First-principles data

formula, symmetry, system, method, remark, result, measured
NaBaAgPbSe₄, No. 82, -, r2SCAN, -, calculated smallest direct gap 0.791 eV, -
Co₃Ag₂Al, No. 12, -, PBEsol, -, magnetic moment 0.76 μB per atom, -
BeMgZn₂S₄, No. 111, "biaxial ε_∥ = -1%, (100) plane", HSE06, -, calculated smallest direct gap 4.135 eV, -
ZnPb2Se3, P-3m1, -, HSE06, -, calculated band gap 0.26 eV, -
CaTe, No. 194, +1% [1-100] uniaxial strain, LDA, -, "energy relative to the unstrained cell 0.517 meV/atom; uniaxial stress, positive in tension 0.561 GPa", -
Si₃P₄, No. 159, -, rev-vdW-DF2, doubtful: it includes the strain energy of another functional's geometry, formation energy 0.00 eV per atom, -
ZrS₂, No. 166, "biaxial ε_∥ = +1.5%, (0001) plane", HSE06+D3(BJ), -, calculated band gap 1.62 eV, unstrained ZrS2 (P-3m1): band gap = 1.7 eV
Sr3CaS4, Cmmm, -, r2SCAN, -, static dielectric constant 10.9, -
NbSe2I2, C2/m, -, HSE06+D3, -, volume 30.5 Å³ per atom, -
Hf₂Si, No. 140, -, LDA, -, formation energy -0.79 eV per atom, formation enthalpy = -190 kJ/mol (298 K)
Y₂SiS, No. 123, -, TM, -, formation energy -1.54 eV per atom, -
Zn₄Sn₂TeSe₅, No. 12, -, MACE-MPA-0 (machine-learned potential), -, formation energy -0.38 eV per atom, -
Ca₆ZrO₈, No. 225, -, LDA, -, calculated band gap 3.95 eV, -
Hf₅In, No. 123, -, r2SCAN, -, density 12.60 g/cm³; mean distance to the nearest neighbour 3.055 Å; lattice constant a 3.679 Å; lattice constant c 9.805 Å; mean distance from the Hf site to its 14 nearest neighbours 3.269 Å, -
NbWRhCu, No. 25, -, PBEsol, -, "density of states within about 0.2 eV of the Fermi level 0.633 states/eV per atom; mean Fermi velocity 4.277 10⁵ m/s; Drude plasma energy (mean over directions) 5.135 eV; resistivity times mean free path, ρλ (mean over directions) 9.607 10⁻¹⁶ Ω m²", -
γ-InSe, -, pressure: 3 GPa, rev-vdW-DF2, -, calculated smallest direct gap 0.316 eV, "InSe (rhombohedral, R3m) at ambient pressure: smallest direct gap = 1.35 eV"
Ti₃VCr₂N₆, No. 12, -, r2SCAN, doubtful: the reference from which the result counts may be unsound, energy of mixing from TiCrN2 and TiVN2 in the R-3m structure 8.549 meV/atom, -
n = 3 Ruddlesden–Popper Sr₄Ti₃O₁₀, -, "biaxial ε_∥ = -1.6%, (110) plane", AM05, -, calculated band gap 1.81 eV, "Sr4Ti3O10 (I4/mmm): band gap = 3.39 eV (film, 49.3 nm, in the basal plane, ellipsometry and reflectivity)"
Cd₂SSe, No. 122, -, LDA, -, lowest optical phonon at the zone centre (negative if imaginary) 45.11 cm⁻¹, -
6H-SiC, No. 186, "biaxial ε_∥ = -0.5%, (10-10) plane", PET-MAD-S 1.6 (machine-learned potential), -, "energy relative to the unstrained cell 0.825 meV/atom; mean in-plane stress, positive in tension -2.569 GPa", -
NaGaSi, P63/mmc, -, HSE06, -, calculated band gap 0.65 eV, -
HfNbFe, Imma, -, SG4, -, density of states within about 0.2 eV of the Fermi level 0.849 states/eV per atom; shear modulus (Hill average) 66.58 GPa; Young's modulus (Hill average) 178.1 GPa; Poisson's ratio (Hill average) 0.338; longitudinal speed of sound in a polycrystal 4.928 km/s; transverse speed of sound in a polycrystal 2.439 km/s, -
Ga₂N, No. 141, -, HSE06, -, volume 12.9 Å³ per atom, -
Cs₃RbCu₂AsP, No. 6, -, vdW-DF3-opt1, -, calculated band gap 0.77 eV, -